Calculated properties

[r2SCAN] orthorhombic Ag3F8Se [C222]: volume = 17.6 Å³ per atom
[r2SCAN] tetragonal CuPt15Zn4 [P4/mmm]: resistivity times mean free path along worst axis = 9.28 ×10⁻¹⁶ Ω m²
[r2SCAN] monoclinic BK2LiO8P2 [P2_1/c]: computed band gap = 6.23 eV
[r2SCAN] VMnRuSi [F-43m]: colour CIELAB (L*) = 83, colour CIELAB (a*) = -2, colour CIELAB (b*) = 0.00, colour CIELAB (C*) = 2
[r²SCAN+rVV10] triclinic C12H19NO3 [P1]: elastic constant (C45) = -0.6 GPa, elastic constant (C46) = 1.1 GPa, elastic constant (C56) = 0.9 GPa
[r2SCAN] monoclinic As4CoPd [P2/m]: volume = 17.1 Å³ per atom
[r2SCAN] trigonal In2MgSrZn2 [P-3m1]: field gradient's asymmetry (Zn) = 0.00, quadrupole coupling size (Zn) = 14.2 MHz, highest NQR line (Zn) = 4.27 MHz, field gradient Vzz (In) = 13.2 ×10²¹ V/m², field gradient's asymmetry (In) = 0.00, quadrupole coupling size (In) = 246 MHz
[r2SCAN] LaMgGa [Pnma]: volume = 25.6 Å³ per atom; vs experimental value: LaMgGa (P-62m): volume 25.56 Å³/atom (diffraction)